C2 Si1 W1 (P6<sub>3</sub>mc, no. 186) / SevenNet-l3i5 (machine-learned potential) / G<sub>Hill</sub>: 83.04 GPa / E<sub>VRH</sub>: 227.5 GPa / elastic stiffness coefficient c<sub>11</sub>: 420.9 GPa / elastic stiffness coefficient c<sub>12</sub>: 209.3 GPa / elastic stiffness coefficient c<sub>13</sub>: 215.5 GPa / elastic stiffness coefficient c<sub>33</sub>: 508.9 GPa
Ca1 F6 Sr2 (P-3m1, no. 164) / PET-MAD-S 1.6+D3(BJ) (machine-learned potential) / G<sub>Hill</sub>: 35.35 GPa / E<sub>VRH</sub>: 92.13 GPa / elastic stiffness coefficient c<sub>11</sub>: 123.1 GPa / elastic stiffness coefficient c<sub>12</sub>: 53.64 GPa / elastic stiffness coefficient c<sub>13</sub>: 56.49 GPa / elastic stiffness coefficient c<sub>33</sub>: 122.3 GPa
ScNb2VB4 (Amm2) / MACE-MPA-0 (machine-learned potential) / G<sub>Hill</sub>: 145.8 GPa / E<sub>VRH</sub>: 365.6 GPa / Poisson's ratio (Voigt–Reuss–Hill average): 0.254 / longitudinal wave velocity of the polycrystalline aggregate: 8.520 km s⁻¹ / polycrystalline transverse sound velocity: 4.893 km s⁻¹ / Debye temperature (elastic): 725.9 K
Ta1 W6 (Fmmm, no. 69) / SevenNet-0 (machine-learned potential) / G<sub>Hill</sub>: 31.98 GPa / E<sub>VRH</sub>: 92.34 GPa / Poisson's ratio (Voigt–Reuss–Hill average): 0.444 / longitudinal wave velocity of the polycrystalline aggregate: 4.136 km s⁻¹ / polycrystalline transverse sound velocity: 1.316 km s⁻¹ / Debye temperature (elastic): 175.2 K
ordered GaTe<sub>0.25</sub>Se<sub>0.75</sub> (P3m1, no. 156) / SevenNet-l3i5+D3(BJ) (machine-learned potential) / G<sub>Hill</sub>: 11.48 GPa / E<sub>VRH</sub>: 30.40 GPa / elastic stiffness coefficient c<sub>11</sub>: 63.23 GPa / elastic stiffness coefficient c<sub>12</sub>: 28.03 GPa / elastic stiffness coefficient c<sub>13</sub>: 13.74 GPa / elastic stiffness coefficient c<sub>33</sub>: 36.73 GPa
Cd3 F8 Sr1 (Pm-3m, no. 221) / PBEsol / G<sub>Hill</sub>: 29.52 GPa / E<sub>VRH</sub>: 80.57 GPa / maximum zone-centre phonon frequency ω<sub>max</sub> of the modelled cell: 388.6 1/cm / E<sub>mix</sub> (ref. CdF<sub>2</sub> and SrF<sub>2</sub>, both Fm-3m): 17.30 meV atom⁻¹ / Poisson's ratio (Voigt–Reuss–Hill average): 0.364 / longitudinal wave velocity of the polycrystalline aggregate: 4.891 km s⁻¹
Ge2 N4 Sn1 (P2<sub>1</sub>/m, no. 11) / PET-MAD-S 1.6+D3(BJ) (machine-learned potential) / G<sub>Hill</sub>: 58.23 GPa / E<sub>VRH</sub>: 156.2 GPa / maximum zone-centre phonon frequency ω<sub>max</sub> of the modelled cell: 903.1 1/cm
cubic CaTiO<sub>3</sub> (Pm-3m, no. 221) / r²SCAN / G<sub>Hill</sub>: 116.4 GPa / E<sub>VRH</sub>: 291.2 GPa / elastic stiffness coefficient c<sub>11</sub>: 372.7 GPa / elastic stiffness coefficient c<sub>12</sub>: 105.8 GPa / elastic stiffness coefficient c<sub>44</sub>: 106.3 GPa / Poisson's ratio (Voigt–Reuss–Hill average): 0.251; vs observed: CaTiO3 (Pnma): shear modulus = 105.5 GPa (polycrystal, pulse-echo ultrasonics); CaTiO3 (perovskite, Pnma): Poisson's ratio = 0.25
FeCoNi (P3m1) / PET-OMat-S (machine-learned potential) / G<sub>Hill</sub>: 56.28 GPa / E<sub>VRH</sub>: 151.9 GPa / elastic stiffness coefficient c<sub>11</sub>: 289.5 GPa / elastic stiffness coefficient c<sub>12</sub>: 138.8 GPa / elastic stiffness coefficient c<sub>13</sub>: 84.75 GPa / elastic stiffness coefficient c<sub>33</sub>: 316.7 GPa; vs observed: FeCoNi (alloy, Fm-3m): Young's modulus = 174 GPa (isotropic average from single-crystal sound velocities); FeCoNi (Fm-3m): shear modulus = 60 GPa (polycrystal)
ordered Sn<sub>0.25</sub>Si<sub>0.25</sub>Ge<sub>0.5</sub> (Cm, no. 8) / PET-OMAD-S (machine-learned potential) / G<sub>Hill</sub>: 31.37 GPa / E<sub>VRH</sub>: 80.36 GPa / Poisson's ratio (Voigt–Reuss–Hill average): 0.281 / Vickers hardness (empirical model): 4.737 GPa / longitudinal wave velocity of the polycrystalline aggregate: 4.566 km s⁻¹ / polycrystalline transverse sound velocity: 2.521 km s⁻¹
Al4 As2 S3 (P-6m2, no. 187) / PET-OMAD-S (machine-learned potential) / G<sub>Hill</sub>: 16.04 GPa / E<sub>VRH</sub>: 45.03 GPa / elastic stiffness coefficient c<sub>11</sub>: 149.8 GPa / elastic stiffness coefficient c<sub>12</sub>: 73.11 GPa / elastic stiffness coefficient c<sub>13</sub>: 29.96 GPa / elastic stiffness coefficient c<sub>33</sub>: 141.7 GPa
Cd1 O7 Zn6 (C2/m, no. 12) / PBE / G<sub>Hill</sub>: 52.08 GPa / E<sub>VRH</sub>: 139.8 GPa
ordered Hf<sub>0.5</sub>Zr<sub>0.5</sub>Cl<sub>4</sub> (P2, no. 3) / SevenNet-l3i5+D3(BJ) (machine-learned potential) / G<sub>Hill</sub>: 7.34 GPa / E<sub>VRH</sub>: 18.31 GPa / maximum zone-centre phonon frequency ω<sub>max</sub> of the modelled cell: 391.0 1/cm / E<sub>mix</sub> (ref. HfCl<sub>4</sub> and ZrCl<sub>4</sub>, both P2/c): 0.082 meV atom⁻¹
Ag6 K1 Li1 Se4 (Cm, no. 8) / PET-OMAD-S (machine-learned potential) / G<sub>Hill</sub>: 9.24 GPa / E<sub>VRH</sub>: 24.91 GPa / maximum zone-centre phonon frequency ω<sub>max</sub> of the modelled cell: 189.3 1/cm
Al (I4/mmm, no. 139) / PET-MAD-S 1.6 (machine-learned potential) / G<sub>Hill</sub>: 31.25 GPa / E<sub>VRH</sub>: 83.42 GPa / elastic stiffness coefficient c<sub>11</sub>: 131.9 GPa / elastic stiffness coefficient c<sub>12</sub>: 53.55 GPa / elastic stiffness coefficient c<sub>13</sub>: 67.65 GPa / elastic stiffness coefficient c<sub>33</sub>: 114.7 GPa; vs observed: Al (Fm-3m): Young's modulus = 70 GPa (bulk); Al (fcc, Fm-3m): shear modulus = 26 GPa
Al2 In3 P4 Sb1 (Cm, no. 8) / PET-OMat-S+D3(BJ) (machine-learned potential) / G<sub>Hill</sub>: 31.13 GPa / E<sub>VRH</sub>: 80.52 GPa / Poisson's ratio (Voigt–Reuss–Hill average): 0.293 / Vickers hardness (empirical model): 4.701 GPa / longitudinal wave velocity of the polycrystalline aggregate: 4.960 km s⁻¹ / polycrystalline transverse sound velocity: 2.683 km s⁻¹